First-principles data

## hexagonal YBa (P-6m2, no. 187)
DFT (LDA) results
V/N: 37.3 Å^3/atom

## orthorhombic Ag3Zr6TiHf2 (Cmmm, no. 65), under biaxial strain of +1.5% in the (001) plane
DFT-PBEsol results
V/N: 20.4 Å^3/atom

## monoclinic Zn3Cd2MgSe6 (Cm, no. 8)
hybrid DFT (HSE06) results
V/N: 25.6 Å^3/atom

## tetragonal ScCaS2 (P4/mmm, no. 123)
PET-MAD-S 1.6 (machine-learned potential) results
V/N: 20.2 Å^3/atom

## orthorhombic Zn3Rh6NbHf2 (Immm, no. 71)
MACE-MPA-0 (machine-learned potential) results
V/N: 15.2 Å^3/atom

## monoclinic Cd2ZnMgTe4 (Cm, no. 8), under biaxial strain of +1.5% in the (010) plane
DFT (LDA) results
V/N: 31.4 Å^3/atom

## monoclinic Al3Ni (C2/m, no. 12)
PET-OMAD-S (machine-learned potential) results
V/N: 13.8 Å^3/atom

## tetragonal CaAgRbH4 (I4mm, no. 107)
PET-MAD-S 1.6 (machine-learned potential) results
V/N: 18.1 Å^3/atom

## rhombohedral TlCa2IO6 (R3, no. 146)
MACE-MPA-0 (machine-learned potential) results
V/N: 16.0 Å^3/atom

## Sc2HfN2 (Immm)
hybrid DFT (HSE06) results
V/N: 13.9 Å^3/atom

## monoclinic VP2 (C2/m, no. 12), [001] axis strained uniaxially by -0.8%
PET-MAD-S 1.6 (machine-learned potential) results
V/N: 13.5 Å^3/atom

## cubic HgTe (F-43m, no. 216), under biaxial strain of +1.5% in the (110) plane
DFT-PBEsol results
V/N: 35.1 Å^3/atom
experimental value: unstrained HgTe (F-43m): volume = 33.70 Å³/atom (diffraction)

## C15 Co2Zr, [001] axis strained uniaxially by -1.6%
DFT-PBEsol results
V/N: 13.0 Å^3/atom
experimental value: unstrained Co2Zr (Fd-3m): volume = 13.89 Å³/atom (diffraction)

## tetragonal Pt4Mo (I4/m, no. 87)
DFT (r2SCAN) results
V/N: 15.2 Å^3/atom

## kesterite SnZnCu2Se4, under biaxial strain of +1% in the (100) plane
DFT (r2SCAN) results
V/N: 23.3 Å^3/atom
experimental value: unstrained SnZnCu2Se4 (I-42m): volume = 22.93 Å³/atom (diffraction)

## orthorhombic IrY2Si (Amm2, no. 38), [001] axis strained uniaxially by -1%
HISS results
V/N: 21.9 Å^3/atom

## RbKHgTe (F-43m)
DFT (r2SCAN) results
V/N: 38.0 Å^3/atom

## rhombohedral AuNb2C (R-3m, no. 166)
SevenNet-0 (machine-learned potential) results
V/N: 15.6 Å^3/atom

## BeGeAs2 (I-42d)
OFR2 results
V/N: 19.7 Å^3/atom

## hexagonal VSSe (P63mc, no. 186)
DFT (LDA) results
remark: doubtful
V/N: 17.0 Å^3/atom

## hcp In (P63/mmc)
PET-OMAD-S (machine-learned potential) results
V/N: 25.7 Å^3/atom
experimental value: In (I4/mmm): volume = 26.02 Å³/atom (diffraction)

## tetragonal AlFeVMo (P4mm, no. 99)
DFT (r2SCAN) results
remark: doubtful
V/N: 14.0 Å^3/atom

## orthorhombic ZnPbSn2SeTe3 (Amm2, no. 38)
PET-MAD-S 1.6 (machine-learned potential) results
V/N: 32.0 Å^3/atom

## tetragonal Ba4GeAs (P4/mmm, no. 123)
PET-MAD-S 1.6 (machine-learned potential) results
V/N: 41.9 Å^3/atom

## trigonal Pd4Te3Se5 (P3m1, no. 156)
DFT (LDA) results
V/N: 20.5 Å^3/atom

## tetragonal CuPtHf4 (P4/mmm, no. 123)
r2SCAN-L results
V/N: 19.1 Å^3/atom

## hexagonal NbTiC2 (P-6m2, no. 187)
DFT (LDA) results
V/N: 12.3 Å^3/atom

## monoclinic Nb2Ca3O8 (C2/m, no. 12)
PET-OMat-S (machine-learned potential) results
V/N: 15.3 Å^3/atom

## hexagonal Cr3Ta4 (P6/mmm, no. 191), [0001] axis strained uniaxially by +2.4%
DFT (r2SCAN) results
V/N: 15.5 Å^3/atom

## tetragonal ZnBa4O5 (I4, no. 79)
DFT (r2SCAN) results
V/N: 19.2 Å^3/atom

## RuIr3 (Pmmm)
DFT (LDA) results
V/N: 13.6 Å^3/atom

## CuCd2GaTe4 (I-42m)
hybrid DFT (HSE06) results
V/N: 31.4 Å^3/atom